With r2SCAN, we obtain for CeSc3(BO3)4 [R32] a volume of 11.1 Å³ per atom. As measured, it has a volume of 11.03 Å³/atom (diffraction).